r2SCAN+rVV10 predicts that MoNi [P4/mmm] has a D(E) averaged from about 0.2 eV below to about 0.2 eV above E<sub>F</sub> of 1.052 states/eV per atom and an average band velocity magnitude at E<sub>F</sub> of 3.972 10⁵ m/s.

PBE predicts that Cu<sub>6</sub>AlGa [Pmm2] (at p = 10 GPa) has a D(E) averaged from about 0.2 eV below to about 0.2 eV above E<sub>F</sub> of 0.301 states/eV per atom.

PBEsol predicts that TiW<sub>6</sub> [Fmmm] (+2.4% biaxial strain parallel to (001)) has a D(E) averaged from about 0.2 eV below to about 0.2 eV above E<sub>F</sub> of 0.615 states/eV per atom, an energy difference ΔE with respect to the unstrained lattice of 25.86 meV/atom and a ⟨σ<sub>∥</sub>⟩ (tension positive) of 10.56 GPa.

PBEsol predicts that NbGe [Fm-3m] has a D(E) averaged from about 0.2 eV below to about 0.2 eV above E<sub>F</sub> of 0.712 states/eV per atom and an average band velocity magnitude at E<sub>F</sub> of 4.976 10⁵ m/s.

PBE gives MgFeO<sub>2</sub> [R-3m] (uniaxial [1-100] strain of +3%, laterally clamped) a D(E) averaged from about 0.2 eV below to about 0.2 eV above E<sub>F</sub> of 0.466 states/eV per atom, an average band velocity magnitude at E<sub>F</sub> of 1.926 10⁵ m/s, a spin polarization around the Fermi energy of -100 %, a largest single-site spin moment (m<sub>max</sub>) of 3.502 μB, an energy difference ΔE with respect to the unstrained lattice of 6.471 meV/atom and a uniaxial stress (+ tensile, − compressive) of 7.502 GPa.

PBE gives MnFe3Pd4 [I4/mmm] a D(E) averaged from about 0.2 eV below to about 0.2 eV above E<sub>F</sub> of 0.888 states/eV per atom, a spin polarization around the Fermi energy of -67.69 % and a largest single-site spin moment (m<sub>max</sub>) of 3.629 μB.

In the lab, unstrained Ni2MnIn (Fm-3m) shows an ordered moment of 3.7 μB (for Mn, 15 K, XMCD). PBEsol predicts that Ni2MnIn [Fm-3m] (-2.4% biaxial strain in the (001) plane, other dimensions held) has a D(E) averaged from about 0.2 eV below to about 0.2 eV above E<sub>F</sub> of 0.674 states/eV per atom, an average band velocity magnitude at E<sub>F</sub> of 4.533 10⁵ m/s, a spin polarization around the Fermi energy of -33.65 % and a largest single-site spin moment (m<sub>max</sub>) of 3.446 μB.

r2SCAN gives IrPt<sub>3</sub> [P4/mmm] a D(E) averaged from about 0.2 eV below to about 0.2 eV above E<sub>F</sub> of 1.595 states/eV per atom.

PBE gives B2 RhAl [Pm-3m] (at 5 GPa) a D(E) averaged from about 0.2 eV below to about 0.2 eV above E<sub>F</sub> of 0.255 states/eV per atom and an average band velocity magnitude at E<sub>F</sub> of 5.903 10⁵ m/s.

r2SCAN+D4 gives rock salt lanthanum monosulfide (at p = 2 GPa) a D(E) averaged from about 0.2 eV below to about 0.2 eV above E<sub>F</sub> of 0.531 states/eV per atom and an average band velocity magnitude at E<sub>F</sub> of 7.468 10⁵ m/s.

LDA predicts that InSbTe<sub>3</sub> [Immm] (remark: doubtful) has a D(E) averaged from about 0.2 eV below to about 0.2 eV above E<sub>F</sub> of 0.365 states/eV per atom.

PBE gives CoNiCu [C2] (-4.5% biaxial strain parallel to (010)) a D(E) averaged from about 0.2 eV below to about 0.2 eV above E<sub>F</sub> of 1.085 states/eV per atom, a spin polarization around the Fermi energy of -71.80 % and a largest single-site spin moment (m<sub>max</sub>) of 1.667 μB.

LDA gives CuAl<sub>4</sub> [I4/mmm] a D(E) averaged from about 0.2 eV below to about 0.2 eV above E<sub>F</sub> of 0.339 states/eV per atom.

PBEsol gives BaMnPAs [I4/mmm] (+1.6% biaxial strain in the (110) plane, other dimensions held) (remark: doubtful) a D(E) averaged from about 0.2 eV below to about 0.2 eV above E<sub>F</sub> of 0.363 states/eV per atom and an energy difference ΔE with respect to the unstrained lattice of 4.913 meV/atom.

LDA predicts that TaVMo2P4 [Pmm2] has a D(E) averaged from about 0.2 eV below to about 0.2 eV above E<sub>F</sub> of 0.460 states/eV per atom.

PBEsol predicts that Fe<sub>6</sub>GaAs [P-6m2] (AFM, alternating (0001) planes) has a D(E) averaged from about 0.2 eV below to about 0.2 eV above E<sub>F</sub> of 1.080 states/eV per atom and a largest single-site spin moment (m<sub>max</sub>) of 1.935 μB.